Computed values

DFT (r2SCAN) gives orthorhombic thallium gold selenide (TlAuSe) in Cmcm, no. 63 a harmonic mean of the directional hole effective masses of 0.627 m₀.

PET-MAD-S 1.6 (machine-learned potential) gives MgPb3S3Se in R3m a wavenumber of the lowest-lying optical phonon at the Brillouin zone centre (negative if imaginary) of 37.45 cm⁻¹.

SevenNet-0 (machine-learned potential) predicts that trigonal Cd2Hg2STe3 in P3m1, no. 156 has a cell volume per atom of 34.2 Å³/atom.

MACE-MPA-0 (machine-learned potential) gives rhombohedral In2Ga2BAs5 in R3m, no. 160 a cell volume per atom of 24.2 Å³/atom.

DFT (r2SCAN) gives tetragonal potassium magnesium fluoride (K3Mg2F7) in I4/mmm, no. 139 (under biaxial strain of -2% in the (001) plane) a cell volume per atom of 13.4 Å³/atom.

Measurements on unstrained CaMoO4 (I41/a) find a band gap of 4.76 eV (single crystal, optical absorption edge). BEEF-vdW gives scheelite-type calcium molybdenum oxide (under biaxial strain of +0.8% in the (100) plane) a calculated band gap of 3.39 eV.

When In0.6Al0.4P (alloy, P63mc) is measured, the band gap is 2.23 eV (nanostructure, 300 K, photoluminescence). M08-SO predicts that rhombohedral ordered In0.6Al0.4P in R3m, no. 160 has a calculated minimum vertical band gap of 3.931 eV and a median optical transition energy E_med of 6.971 eV.

DFT (LDA) gives trigonal copper cobalt rhodium fluoride (CuCoRhF6) in P312, no. 149 a highest spin moment of any atom of 2.532 Bohr magnetons.

r2SCAN+rVV10 gives NiOF3 in C2/m a distance from fluorine to the closest atom in its first coordination shell of 1.764 Å and a maximum first-shell bond length around fluorine of 2.033 Å.

vdW-DF-cx gives tetragonal intermetallic WRh2Al in P4/mmm, no. 123 an electronic DOS in a window of about ±0.2 eV centered on the Fermi energy of 0.311 states/eV per atom and an average band velocity magnitude at E_F of 5.981 10⁵ m/s.

DFT-PBEsol gives tetragonal copper zinc gallium telluride (Cu2ZnGaTe4) in I-4, no. 82 an elastic constant C33 of 74.78 GPa, an elastic constant C44 of 27.35 GPa, a Poisson's ratio (Voigt–Reuss–Hill average) of 0.343, a longitudinal wave speed c_L in a polycrystal of 3.709 km s⁻¹, a polycrystalline transverse sound velocity of 1.815 km s⁻¹ and an elastic Debye temperature θ_D of 204.1 K.

As measured, unstrained PtAl (P213) has a density of 12.8 g/cm³ (X-ray). DFT (r2SCAN) gives B20 PtAl (-1.6% uniaxial deformation along [001]) a mass density of 12.78 g/cc, an avg. NN distance r_NN of 2.572 Å, a distance from platinum to the closest atom in its first coordination shell of 2.572 Å, a maximum first-shell bond length around platinum of 2.621 Å and an average strain perpendicular to the loading direction of 0.513 %.